rhombohedral Hg2S3TeZn2 in R3m, No. 160, (11-20)-plane biaxial strain: -1% | PET-MAD-S 1.6 (machine-learned potential) | volume: 24.5 Å³/atom
SnSiO4 in P312, P312 order with 88% unlike pairs | HSE06+BSE | binding energy of the lowest direct exciton: 1.782 eV | energy of the lowest bright exciton: 3.559 eV | refractive index at 589 nm with excitons: 1.607
trigonal Ag6BiNi3Sn2 in P3m1, No. 156 | r²SCAN+rVV10 | formation energy: 0.12 eV/atom
L12 AlCo3, 120° spin structure | GGA-PBEsol | mean distance to the nearest neighbour: 2.494 Å
CuSiS2Se in C2/m, +2.4% biaxial strain in the (001) plane | rev-vdW-DF2 | volume: 21.2 Å³/atom
rhombohedral CdO3Sn in R-3c, No. 167 | GGA-PBEsol (remark: doubtful) | mean electronic relative permittivity: 5.326 | long-wavelength refractive index (mean over directions): 2.308
monoclinic InPd5 in C2/m, No. 12 | optB86b-vdW | calculated band gap: 0.00 eV
cubic MgNiPtTi in F-43m, No. 216 | GGA-PBEsol | volume: 14.3 Å³/atom
monoclinic C10H16N4O4 in P2_1/c, No. 14 | GW (G₀W₀@PBEsol) | calculated smallest direct gap: 6.000 eV
stibivanite (O5Sb2V) in C2/c, No. 15, magnetic ordering: ferromagnetic | GGA-PBEsol | volume: 14.5 Å³/atom; vs experiment: O5Sb2V (C2/c): volume 14.76 Å³/atom (diffraction)
monoclinic C2H8FN4O4P in Cc, No. 9, pressure: 1.5 GPa | HSE06+D3(BJ) | calculated band gap: 6.61 eV
rhombohedral AlO6Sc3 in R3, No. 146 | SCAN (remark: doubtful) | mean electron effective mass: 2.38 m_e